SevenNet-l3i5 (machine-learned potential) run on Ti-Ta-Nb-Ru compound TiTaNbRu3 (No. 25), pressurized to 4 GPa finished: mean atomic volume = 15 Å^3/atom
PBE+SOC run on CsCl-type AgZn, ε_[111] = +2%, uniaxial finished: density of states N(E) averaged over approximately EF ± 0.2 eV = 0.241 states/eV per atom, average electron speed at the Fermi level = 14.68 10⁵ m/s
EAM (force field) run on Co-Cu-Al compound CoCuAl (No. 156) (remark: doubtful: it relaxed to a cell whose proportions differ from the given one's by over 8%) finished: mean atomic volume = 13 Å^3/atom
GGA-PBE run on Sc-Ru-Cd compound ScRuCd2 (No. 225), in the ScRuGa2 lattice finished: density of states N(E) averaged over approximately EF ± 0.2 eV = 1.041 states/eV per atom, average electron speed at the Fermi level = 3.367 10⁵ m/s
GW (G0W0@PBE) run on AlInN2 (P4/mmm) finished: computed lowest direct bandgap = 3.032 eV; vs observed: Al0.5In0.5N (alloy, wurtzite, P63mc): optical gap = 2.56 eV (film, sputtered on sapphire, degenerate n-type 10^20-10^21 cm-3, Burstein-Moss shifted)
GGA-PBEsol run on lead hafnate (PbHfO3) (No. 87) finished: directional harmonic mean hole mass ⟨1/mh*⟩⁻¹ = 1.218 mₑ
MS2 run on strontium bismuth oxide (SrBi2O6) (No. 162) finished: mean atomic volume = 16 Å^3/atom; vs observed: volume = 15.77 Å³/atom (diffraction)
LDA run on Si3C2Ge (Imm2), -0.8% uniaxial strain along [100] finished: density of states N(E) averaged over approximately EF ± 0.2 eV = 0.137 states/eV per atom